First-principles data

| crystal | symmetry | method | volume [Å³/atom] | measured |
|---|---|---|---|---|
| BaMg4Ga | #51 | r²SCAN | 27.3 | - |
| SrPdF6 | #148 | r2SCAN+rVV10 | 14.5 | - |
| CuMgZn2AlSe2S3 | #20 | HSE06 | 21.2 | - |
| Nb3In2C2 | #164 | r²SCAN | 15.8 | - |
| RbCdAs | #129 | r2SCAN+rVV10 | 28.8 | - |
| MgCo2O4 | #91 | r2SCAN+U | 9.7 | - |
| MoO2 | P21 | r²SCAN | 10.8 | MoO2 (P21/c): volume 10.83 Å³/atom (diffraction) |
| ScHfB3 | #63 | r²SCAN | 11.2 | - |
| Mg2MnN2 | #72 | r2SCAN+rVV10 | 12.2 | - |
| HgIn4Te2Se | #10 | r2SCAN+rVV10 | 27.6 | - |
| CdZnBe3S5 | P21 | r2SCAN+rVV10 | 17.0 | - |
| Ti4NbSe8 | #164 | r²SCAN | 21.6 | - |
| YZrRe3Os | #187 | r²SCAN | 17.8 | - |
| LaCdSb2 | #129 | r2SCAN+rVV10 | 27.7 | - |
| BeB12H12 | #84 | r²SCAN | 8.0 | - |
| LiTa7O12 | #162 | r²SCAN | 11.5 | - |
| PbGd4Se3 | #139 | r2SCAN+rVV10 | 26.3 | - |
| CsInF3 | #225 | r²SCAN | 20.7 | - |
| Ag16PbCd8Si7Se24S8 | Cm | HSEsol | 24.4 | - |
| Lu2Si2O7 | P41212 | HSE06 | 11.8 | volume 11.70 Å³/atom (293 K, diffraction) |
| SnV16S24 | #2 | GGA-PBEsol | 15.9 | - |
| MnRhTe4 | #11 | r²SCAN | 25.6 | - |
| Bi2O3 | #227 | r2SCAN+rVV10 | 17.5 | Bi2O3 (P-421c): volume 16.91 Å³/atom (diffraction) |
| Sc3Pb2N2 | #164 | r2SCAN+rVV10 | 17.4 | - |